DFT results

| formula | space group | system | functional | remark | result | experimental value |
|---|---|---|---|---|---|---|
| orthorhombic La2Yb2Te5 | No. 62 | - | r²SCAN+rVV10 | - | crystal density 7.10 g/cm³; energy relative to the most stable decomposition products 32 meV atom⁻¹; atomization energy per atom 4.66 eV per atom; total density of states (TDOS) at EF 0.51 per eV per atom | - |
| tetragonal CsMn8GaGeSe4 | No. 123 | - | r2SCAN | - | formation enthalpy -0.66 eV per atom | - |
| trigonal Co2IrSn | No. 156 | - | r2SCAN | - | formation enthalpy -0.10 eV per atom | - |
| tetragonal Rb3PdO2 | No. 92 | - | HSE06 | - | theoretical smallest valence-to-conduction band separation at the same k-point 1.79 eV | - |
| hexagonal Nb3SbS6 | No. 193 | - | r²SCAN+rVV10 | - | magnetic moment 0.00 μ_B/atom | - |
| VMn4H5 | I4/m | (310) surface | r2SCAN | - | WF 4.02 eV | - |
| tetragonal AgAuSe2 | No. 131 | - | r2SCAN | - | magnetic moment 0.00 μ_B/atom | - |
| monoclinic Y4O5 | No. 3 | - | r2SCAN | - | formation enthalpy -3.53 eV per atom | - |
| rhombohedral Mg2Mn3O8 | No. 166 | (01-15)-oriented surface | r2SCAN | may be polar | surface energy σ 1.30 J m-2 | - |
| trigonal NbV3Cr4Al4 | No. 164 | (0001)-oriented surface | r2SCAN | - | surface energy σ 2.16 J m-2 | - |
| triclinic Zn4TiO5 | No. 2 | - | r²SCAN+U | - | formation enthalpy -1.94 eV per atom | - |
| orthorhombic NiZrSe5 | No. 31 | - | HSE06+D3 | - | formation enthalpy -0.86 eV per atom | - |
| pyrite-type PtN2 | - | - | HSE06 | - | theoretical smallest valence-to-conduction band separation at the same k-point 2.74 eV; theoretical electronic band gap Eg with SOC included 2.44 eV | - |
| Heusler Ir2MnAl | - | double counting: fixed, kelvin: 600 | r²SCAN+DMFT at 600 K with a fixed double counting | - | magnetic-ion contribution to the states at the poorer edge of the DMFT gap (0 if there is no gap or a wide band sets it) 0.00 % | - |
| trigonal Ca2CuSe3 | No. 164 | - | r2SCAN | - | formation enthalpy -1.49 eV per atom | - |
| orthorhombic KAl2SbO6 | No. 33 | - | r2SCAN | - | crystal density 4.06 g/cm³; energy relative to the most stable decomposition products 32 meV atom⁻¹; atomization energy per atom 5.28 eV per atom | - |
| orthorhombic CoNi2Ge2 | No. 51 | - | r2SCAN | - | formation enthalpy -0.18 eV per atom | - |
| wurtzite-derived BeSiN2 | - | - | a learned potential, at 300 K with vibrations, on a structure that the potential relaxed and DFT didn't | - | mean atomic volume at room temperature from a machine-learned force field with lattice vibrations 8.37 Å³/atom | volume = 8.36 Å³/atom (diffraction) |
| monoclinic In2SiTe5 | No. 9 | - | r²SCAN+rVV10 | - | crystal density 5.40 g/cm³; energy relative to the most stable decomposition products 46 meV atom⁻¹; atomization energy per atom 3.10 eV per atom | - |
| cubic Ti4Fe3Pd4Sn4 | No. 215 | (210)-oriented surface | r2SCAN | - | surface energy σ 1.61 J m-2 | - |
| LaIr2O6 | P-31m | - | r2SCAN | - | spin-spiral stabilization energy relative to the most stable collinear configuration 0.0 meV per magnetic atom; proportion of the spin-twist energy penalty cancelled by competing interactions 0.00 %; deviation from collinearity of the nearest mutually rotated spins in the spin spiral 0.00 °; spin-spiral rotation angle per unit length 0 ° per nm | - |
| MgAl2O4 | C2221 | - | r2SCAN | - | crystal density 2.74 g/cm³; atomization energy per atom 6.02 eV per atom | MgAl2O4 (Fd-3m): cohesive energy = 6.101 eV per atom; MgAl2O4 (spinel, Fd-3m): density = 3.578 g/cm³ (298 K) |
| monoclinic Sr2VO4F | No. 14 | - | r2SCAN | - | atomic volume 15.3 Å³/atom | - |
| NiAl2O3(O2) | P21/c | - | r²SCAN+U | - | crystal density 4.53 g/cm³; energy relative to the most stable decomposition products 49 meV atom⁻¹ | - |